DFT results

| Crystal | Symmetry | Case | lab value | Theory | Remark | Result |
|---|---|---|---|---|---|---|
| MgZnPbTiO6 | R3 | on the lattice of MgZnPbMnO6 | - | LDA | - | calculated smallest direct gap 1.991 eV |
| B1 Be2 F2 K1 O3 | R-3c | - | a = 4.429, c = 37.11 Å (R-3c layered structure, 300 K, synchrotron powder XRD); B1 Be2 F2 K1 O3 (R32): density = 2.4 g/cm³ (single crystal) | r2SCAN | - | lattice constant a 4.430 Å; lattice constant c 36.86 Å; density 2.448 g/cm³; mean distance to the nearest neighbour 1.591 Å; shortest distance from Be to another atom 1.523 Å |
| C3 Lu1 N6 Y1 | R3 | lattice parameters set to LuScC3N6 values | - | r2SCAN | - | onset of strong absorption (10 per μm) 4.232 eV; reflectance at 589 nm 12.78 %; refractive index at 589 nm 2.113; extinction coefficient at 589 nm 0.000; refractive index at 193 nm 1.789; extinction coefficient at 193 nm 1.357 |
| Bi1 Ga1 Hf2 Pd2 | P-4m2 | - | - | PET-OMat-S+D3(BJ) (machine-learned potential) | - | volume 20.5 Å³/atom |
| Cl6 Pb1 Sr1 | R-3m | - | - | r2SCAN+rVV10 | - | mean electron effective mass 0.33 m_e |
| Ca1 Hf3 O9 Pb2 | Cmmm | at 4.5 gigapascals | - | r2SCAN | - | mean electron effective mass 0.58 m_e |
| Cs2 K1 Rb1 S6 | Cm | - | - | PBEsol | - | mean electron effective mass 0.68 m_e |
| Hf2 O8 Ti1 V1 | Pmmn | - | - | PBEsol | - | volume 11.2 Å³/atom |
| Cd3 S2 Te1 | Immm | - | - | HSE06 | doubtful: it includes the strain energy of another functional's geometry | formation energy -0.48 eV/atom |
| Ba2 Co1 O6 Se1 | Fm-3m | - | - | r2SCAN | - | formation energy -1.85 eV/atom |
| Ag1 Co1 F6 Rh1 | P312 | - | - | AM05+U | - | volume 14.1 Å³/atom |
| Sr2PtCu | P63/mmc | -3% biaxial strain in the (0001) plane | - | r2SCAN+SOC | - | volume 30.7 Å³/atom |
| HfNb5WN7 | I4mm | - | - | r2SCAN | - | formation energy -1.15 eV/atom |
| NbWSn2Te8 | Pmm2 | - | - | vdW-DF-cx | - | density of states within about 0.4 eV of the Fermi level 0.634 states/eV per atom |
| ScPd2Ga4 | R-3m | +2% uniaxial strain along [11-20], other dimensions held | - | r2SCAN | - | calculated band gap 0.00 eV |
| F3 Ga1 H3 N1 | Aem2 | biaxially strained by +0.75% in the (010) plane | unstrained F3 Ga1 H3 N1 (Aem2): volume = 9.14 Å³/atom (diffraction) | r2SCAN | - | volume 9.0 Å³/atom |
| Nb2Ru5Co | Pmmm | - | - | PET-OMat-S (machine-learned potential) | - | shear modulus (Hill average) 112.9 GPa; Young's modulus (Hill average) 294.1 GPa; Poisson's ratio (Hill average) 0.303; longitudinal speed of sound in a polycrystal 6.079 km/s; transverse speed of sound in a polycrystal 3.232 km/s; elastic Debye temperature 441.9 K |
| ScAl3C3 | P63/mmc | - | - | r2SCAN+rVV10 | doubtful: the gap is so narrow that the bands may be inverted | mean electron effective mass 0.38 m_e |
| Au1 In1 Ni2 | P4/mmm | biaxially strained by +1.5% in the (100) plane | - | HSE06 | - | calculated band gap 0.00 eV |
| titanium ditelluride | P6_3/mmc | - | TiTe2 (P-3m1): volume = 26.76 Å³/atom (diffraction) | vdW-DF3-opt1 | - | volume 27.0 Å³/atom |
| Al1 Ga1 Ir2 Zr2 | P-6m2 | - | - | PET-OMAD-S (machine-learned potential) | - | volume 16.6 Å³/atom |
| Co4 Pd3 | I4/mmm | - | - | PBEsol | - | net magnetic moment 1.13 μB/atom |
| CoCuAl2 | I4/mmm | - | - | r2SCAN | doubtful: two programs disagree under PBEsol | lattice constant c 11.81 Å |
| In2 Te1 | Fmm2 | strained +5.4% in shear between [100] and [010] | - | MS-PBEl | - | calculated band gap 0.00 eV |
| Al1 Ga1 V6 | P-4m2 | - | - | PBEsol | - | formation energy -0.17 eV/atom |
| P2 S6 V1 | R3 | - | - | rev-vdW-DF2 | - | density of states within about 0.2 eV of the Fermi level 0.539 states/eV per atom; spin polarisation near the Fermi level 100 %; largest spin moment on one atom 1.143 μB |
| Ge3 Sc5 | P6_3/mcm | - | - | HSE06 | - | volume 20.1 Å³/atom |
| Fe1 Mn1 Ni3 | Cmcm | at 7.5 gigapascals | - | r2SCAN | - | lattice constant a 3.309 Å; lattice constant b 18.34 Å; lattice constant c 3.663 Å; density 8.570 g/cm³; mean distance to the nearest neighbour 2.422 Å; shortest distance from Mn to its first shell of neighbours 2.468 Å |
| Co1 Pt3 Si4 Sr2 | P-4m2 | - | - | r2SCAN+rVV10 | - | net magnetic moment 0.11 μB/atom |
| C10H14O4Pt | P-1 | - | - | r2SCAN+rVV10 | - | longest distance from Pt to its first shell of neighbours 1.987 Å |
| K2Li2HfS4 | C2/m | on the lattice of K2Li2HfSe4 | - | MGGAC | doubtful | mean electron effective mass 0.71 m_e |
| Pt1 Se6 Te2 Zr3 | P3m1 | at 4.5 gigapascals | - | optB88-vdW | - | density of states within about 0.4 eV of the Fermi level 0.275 states/eV per atom |